DFT results

At the r²SCAN+U level, monoclinic PbVF7 in Pm shows a net magnetic moment μ of 0.0 μ_B/atom. According to PBE, Ba2ScMoO6 in Fm-3m has a mass per unit volume of 6.12 g/cm^3, an E_coh of 6.12 eV atom⁻¹ and a Fermi-level density of states of 0.32 per eV per atom. According to r²SCAN+rVV10, LiYZnAs2 in P3m1 has a net magnetic moment μ of 0.0 μ_B/atom. At the Slack's formula on r²SCAN's elastic constants level, tetragonal CaBe2N2 in I4/mmm shows a phonon thermal conductivity at room temperature (Slack model) of 23.9 W/(m K). At the PBE level, NaY2F7 in Cmc21 shows a formation energy of -3.8 eV atom⁻¹. According to PBE, hexagonal SrTeO3 in P6_3mc has a formation energy of -1.9 eV atom⁻¹. According to r2SCAN, monoclinic RhNbO4 in C2/m (spin-restricted) has a formation energy of -2.0 eV atom⁻¹. At the r2SCAN level, orthorhombic SrNi3Ir2Sb3 in Cmcm shows a formation energy of -0.3 eV atom⁻¹. According to PBE, hexagonal Gd6CoTe2 in P-62m has a largest local moment of 7.20 Bohr magnetons, a saturation magnetisation μ_0M_s of 2.14 T, an unsigned degree of spin polarisation at E_F of 23 % and a lowest energy among non-FM spin configurations, referenced to FM of 3 meV per magnetic atom. According to HSE06, monoclinic MoCl3 in C2/m has a formation energy of -1.1 eV atom⁻¹. In experiments on MoCl3 (phase not stated), the formation enthalpy is -1 eV/atom (298 K). According to diffusion Monte Carlo on cohesion (with LDA's fixed nodes), cubic Mg2C in Fm-3m has a diffusion Monte Carlo cohesive energy of 3.38 eV atom⁻¹. At the LDA against the same mixture level, orthorhombic Pb(OH)4 in Fdd2 (compare: mixture) shows a LDA decomposition energy (compound minus competing-phase mixture) of 34 meV atom⁻¹. According to r2SCAN, La2PtAs2 in P63/mmc has a shear modulus of 41 GPa and a Young's modulus E of 107 GPa. According to r²SCAN+rVV10, CaY2ThTe6 in P21/m has a net magnetic moment μ of 0.0 μ_B/atom. At the r2SCAN level, LuRhSn in P-62m shows a mean atomic volume of 20 Å³/atom. At the PBE level, tetragonal EuIrAl4Si2 in P4/mmm shows a mean atomic volume of 18 Å³/atom. As measured, EuIrAl4Si2 (P4/mmm) has a volume of 18.18 Å³/atom (295 K, diffraction). At the r²SCAN with spin-orbit coupling, self-consistent level, trigonal CrThOsO6 in P312 shows a magnetic anisotropy energy density K calculated self-consistently with r²SCAN of 5.50 MJ/m³ and a self-consistent r2SCAN magnetic anisotropy energy per magnetic atom of 1.971 meV. At the PBE level, V2AlC MAX phase shows a mean atomic volume of 12 Å³/atom. According to HSE06, Ba2PbWO6 in I4/m has a calculated bandgap of 3.1 eV. At the r2SCAN level, rhombohedral Mn2Cr4Te7S in R3m shows a mass per unit volume of 5.66 g/cm^3, an E_coh of 3.37 eV atom⁻¹ and a Fermi-level density of states of 0.049 per eV per atom. At the r2SCAN level, monoclinic RuVO4 in Cc (remark: the magnetic order is undecided) shows a largest local moment of 0.51 Bohr magnetons, a saturation magnetisation μ_0M_s of 0.00 T, an unsigned degree of spin polarisation at E_F of 0.0 % and a lowest energy among non-FM spin configurations, referenced to FM of -2 meV per magnetic atom. At the PBE level, tetragonal Ag2PdTaSe4 in I-42m shows a mass per unit volume of 6.47 g/cm^3, an energy above the lowest-energy combination of other phases of 233 meV atom⁻¹, an E_coh of 3.68 eV atom⁻¹ and a Fermi-level density of states of 0.76 per eV per atom. At the r2SCAN level, KCrS in P4/nmm shows a mass per unit volume of 3.09 g/cm^3, an energy above the lowest-energy combination of other phases of 198 meV atom⁻¹, an E_coh of 3.22 eV atom⁻¹ and a Fermi-level density of states of 0.05 per eV per atom. According to r²SCAN+U fit to orders, KMn(CO3)2 in P-1 has a spin-wave bandwidth (total-energy mapping method) of 13 meV, a Curie–Weiss temperature Θ_CW from exchange parameters fitted to magnetic orderings of -1 K, a spin-wave velocity (total-energy mapping) of 3.6 km/s and a mean-field T_N from exchange constants fitted to magnetic orderings of 66 K. According to r²SCAN+U, Y2CrO5 in Pnma has a mass per unit volume of 4.91 g/cm^3. According to r2SCAN, Ba2Ga3SiH3 in P3m1 has a mass per unit volume of 4.99 g/cm^3, an energy above the lowest-energy combination of other phases of 15 meV atom⁻¹ and a Fermi-level density of states of 0.04 per eV per atom. According to PBE, trigonal KAlW2O8 in P-3m1 has a formation energy of -2.4 eV atom⁻¹. According to r²SCAN+rVV10, rhombohedral NbTeCl in R3m has a mass per unit volume of 5.99 g/cm^3, an energy above the lowest-energy combination of other phases of 50 meV atom⁻¹ and an E_coh of 4.55 eV atom⁻¹. According to r²SCAN+rVV10, tetragonal FeGa2O4 in I4_1/amd has a formation energy of -1.9 eV atom⁻¹. According to HSE06, monoclinic SrBeCm2O5 in C2 has a calculated direct gap E_g^dir of 5.19 eV. At the r²SCAN+D4 level, triclinic C4HNBr3 in P-1 shows a formation energy of 0.4 eV atom⁻¹. According to r2SCAN, Na2OsIr3B4 in C2 (no spin) has a shear modulus of 36 GPa and a Young's modulus E of 100 GPa.